Compound & Symmetry & System & Functional & Remark & Result & experiment \\
\hline
YHf$_{2}$Ta & Pmm2, no. 25 & under biaxial strain of -2.4% in the (001) plane, other dimensions fixed & PBE & - & average nearest-neighbor distance ⟨d$_{NN}$⟩ 3.014 angstrom; shortest Y–neighbor distance in the first coordination shell 3.090 angstrom; maximum first-shell Y–neighbour separation r$_{max}$ 3.283 angstrom & - \\
Cu$_{2}$NbN$_{2}$Br & P-6m2, no. 187 & under biaxial strain of +4.5% in the (10-10) plane, other dimensions fixed & PET-MAD-S 1.6 (machine-learned potential) & - & E$_{strained}$ − E$_{unstrained}$ 48.46 meV per atom; half-trace of the in-plane stress tensor (compression negative) 11.88 GPa & - \\
CdI2-type ZrSe$_{2}$ & - & - & rev-vdW-DF2 & - & ρ$_{calc}$ 5.486 g/cm³; average nearest-neighbor distance ⟨d$_{NN}$⟩ 2.696 angstrom; a 3.765 angstrom; unit cell dimension c 6.142 angstrom; average distance from the Zr site to its 6 nearest neighbors 2.696 angstrom & density 5.47 g/cm³, a = 3.798, c = 6.192 Å (hexagonal) \\
CdSn2ZnO4 & P4mm & - & HSE06@PBE & - & computed bandgap 1.50 eV & - \\
18R-ZnS & - & input structure: variant 1 in space group R3m & r2SCAN & - & computed lowest direct band-gap energy E$_{dir}$ 2.593 eV & ZnS (β, F-43m): band gap 3.6 eV (0 K) \\
Bi$_{2}$S$_{3}$ & - & nanosheet & PBEsol & - & orientationally averaged effective hole mass (harmonic average) 0.907 m₀ & - \\
ScGaO3 & P63cm & - & SevenNet-l3i5 (machine-learned potential) & - & V/N 11.2 Å³/atom & - \\
wurtzite AlN & - & uniaxial [11-20] strain of -1.5% & PBEsol & - & a 3.112 angstrom; unit cell dimension c 4.999 angstrom; ρ$_{calc}$ 3.278 g/cm³; average nearest-neighbor distance ⟨d$_{NN}$⟩ 1.884 angstrom; shortest Al–neighbor distance in the first coordination shell 1.884 angstrom; maximum first-shell Al–neighbour separation r$_{max}$ 1.902 angstrom & unstrained AlN (P63mc): a = 3.112, c = 4.98 Å; unstrained AlN (hexagonal, P63mc): density 3.26 g/cm³ (theoretical) \\
Cu$_{3}$Se$_{2}$ & P-42$_{1}$m, no. 113 & under biaxial strain of +2.25% in the (001) plane, other dimensions fixed & PBEsol & - & N(E) within ~0.2 eV of E$_{F}$ 0.846 states/eV per atom; half-trace of the in-plane stress tensor (compression negative) 3.525 GPa & - \\
MnZn$_{2}$Te$_{3}$ & Cm, no. 8 & uniaxial ε_[100] = +1.6%, ε$_{⊥}$ = 0 & PBE & - & average nearest-neighbor distance ⟨d$_{NN}$⟩ 2.693 angstrom; shortest Te–neighbor distance in the first coordination shell 2.685 angstrom; maximum first-shell Te–neighbour separation r$_{max}$ 2.733 angstrom & - \\
AuCu$_{3}$OS & R3m, no. 160 & - & PBE & doubtful & electron effective mass m* 0.70 m₀ & - \\
NbZrO$_{4}$ & P-4m2, no. 115 & -2.4% (001) biaxial strain & SevenNet-0 (machine-learned potential) & - & E$_{strained}$ − E$_{unstrained}$ 16.57 meV per atom; half-trace of the in-plane stress tensor (compression negative) -9.861 GPa & - \\
Bi$_{6}$Se$_{2}$Te$_{7}$ & C2/m, no. 12 & - & rev-vdW-DF2 & - & ΔE$_{f}$ -0.25 eV/atom & - \\
2H-SiC & P6$_{3}$mc, no. 186 & uniaxial [0001] strain of -1% & PBE & - & V/N 10.4 Å³/atom & unstrained SiC (P63mc): volume 10.34 Å³/atom (diffraction) \\
HfTiZr$_{2}$S$_{8}$ & C2/m, no. 12 & - & PBE & - & V/N 22.8 Å³/atom & - \\
ScAlN$_{2}$ & R-3m, no. 166 & - & PBE & - & V/N 10.0 Å³/atom & - \\
SnCSi$_{2}$O$_{8}$ & P3m1, no. 156 & at p = 6 GPa & PBEsol & - & V/N 16.8 Å³/atom & - \\
TlBiTe$_{2}$ & R-3m, no. 166 & - & r2SCAN & - & ρ$_{calc}$ 7.779 g/cm³; average nearest-neighbor distance ⟨d$_{NN}$⟩ 3.234 angstrom; a 4.555 angstrom; unit cell dimension c 23.83 angstrom; average distance from the Te site to its 6 nearest neighbors 3.300 angstrom & density 8.06 g/cm³ (rhombohedral, experimental density), a = 4.526, c = 23.12 Å (X-ray diffraction) \\
Mo$_{3}$Ni & Pm-3m, no. 221 & - & PBEsol & - & Debye temperature Θ$_{D}$ from the average sound velocity 409.2 K & - \\
Cu$_{6}$S$_{3}$SeTe$_{2}$ & P3m1, no. 156 & - & PET-OMat-S (machine-learned potential) & - & elastic stiffness constant C$_{44}$ 11.22 GPa & - \\
Ba$_{2}$TiSnO$_{6}$ & Fm-3m, no. 225 & - & HSE06 & - & computed lowest direct band-gap energy E$_{dir}$ 4.566 eV & - \\
TiSe2O6 & P21/c & -0.8% biaxial strain in the (001) plane & PBEsol & - & maximum first-shell O–neighbour separation r$_{max}$ 1.919 angstrom & - \\
GaAsP2Se6 & R3 & - & r²SCAN+rVV10 & - & V/N 25.4 Å³/atom & - \\
BaIr$_{2}$P$_{2}$ & I4/mmm, no. 139 & - & PBEsol & - & N(E) within ~0.2 eV of E$_{F}$ 0.511 states/eV per atom & - \\